Computed values

Task: estimate the HSE06 result for Ge3As2Se6 [R-3m].
Answer: calculated VBM–CBM gap 0.57 eV

Q: What does r²SCAN give for Mo3NNiPt [P213]?
A: The real part ε1 of the complex permittivity for 633 nm light is 2.5 and the absorptive part ε2 of the complex permittivity for 633 nm light is 41.

Task: estimate the r2SCAN+rVV10 result for AlSbSe3 [Cmc21].
Answer: hole effective mass along [100] 0.41 mₑ, hole effective mass along c 2.8 mₑ and effective mass of holes in the b direction 6.4 mₑ

Task: estimate the r²SCAN result for AlPd3Y3 [Cmcm].
Answer: reflectance dip wavelength 400 nm and reflectance at the local minimum of the reflection spectrum 33 %

Q: What does r2SCAN shifted to the HSE06 gap give for Ca2O6Os [P42/mnm]?
A: The long-wavelength index of refraction is 2.46, the optical permittivity ε_opt is 6.03, the index of refraction at 589 nm is 2.85, the static electronic birefringence is 0.060, the optical anisotropy Δn (589 nm) is 0.178 and the direct absorption onset at α = 1 μm⁻¹ is 2.32 eV.

Task: estimate the r2SCAN+rVV10 shifted to the HSE06 gap result for C3H16N2O8P2 [C2/c].
Answer: long-wavelength index of refraction 1.56, optical permittivity ε_opt 2.45, index of refraction at 589 nm 1.57, static electronic birefringence 0.021, optical anisotropy Δn (589 nm) 0.022 and reciprocal dispersive power 87

Q: What does r²SCAN give for Ca2Ge4Pt3Zn [P-4m2]?
A: The shortest Pt–Ge bond length is 2.46 Å, the shortest Zn–Ge bond length is 2.56 Å and the shortest Ca–Ge bond length is 3.23 Å.

Q: What does r2SCAN+rVV10 shifted to the HSE06 gap give for Rb2Sb4S7 [P21/c]?
A: The RI at 589 nm (17° from the c axis) is 2.73, the index of refraction along b at a wavelength of 589 nm is 3.46 and the refractive index n at 22° from [100] (λ = 589 nm) is 3.77.

Q: What does r²SCAN give for Ag3BiSb2S6 [P-1]?
A: The elastic constant C44 is 11.4 GPa, the elastic constant C55 is 10.8 GPa, the elastic constant C66 is 24.7 GPa, the elastic constant C14 is -0.5 GPa, the elastic constant C15 is -0.6 GPa and the elastic constant C16 is 0.2 GPa.

Task: estimate the r2SCAN+rVV10 result for C10H10N4NiS4 [C2/c].
Answer: n(Ni 3d) per atom summed over filled states 8.7, mean energy of the filled nickel 3d states measured from the valence band edge -1.69 eV, n(C 2p) per atom summed over filled states 2.6, mean energy of the filled carbon 2p states measured from the valence band edge -6.13 eV, n(N 2p) per atom summed over filled states 3.1 and mean energy of the filled nitrogen 2p states measured from the valence band edge -4.83 eV

Task: estimate the r²SCAN result for FeMn4V5 [P4/mmm].
Answer: principal EFG component Vzz at the Fe site 0.11 ×10²¹ V/m² and quadrupole asymmetry parameter for iron 0.00

Q: What does HSE06 give for K2Li2NpO4 [C2/m]?
A: The calculated VBM–CBM gap is 3.58 eV.

Task: estimate the r²SCAN result for BC2La2 [C2/m].
Answer: Im ε_inter at ħω = 3 eV 4.5 and Im ε_inter at ħω = 5 eV 8.8

Q: What does r2SCAN+U+rVV10 give for Cl2MnOSn [Cmcm]?
A: The absolute value of eQV_zz/h at the chlorine nucleus is 2.85 MHz and the highest ν_NQR(Cl) is 1.44 MHz.

Q: What does r²SCAN give for AgF8K2Pb [P-1]?
A: The electron effective mass in a direction tilted 7 degrees from the perpendicular to the ab plane is 4.2 mₑ, the effective mass mn* for electrons 7° away from [1−10] is 12 mₑ and the effective mass mn* for electrons 12° away from [110] is 38 mₑ.

Task: estimate the r2SCAN+rVV10 result for C28H12F4N4O2S2 [P-1].
Answer: atomic volume 10.8 Å^3/atom
When it is measured, the volume is 11.58 Å³/atom (298 K, diffraction).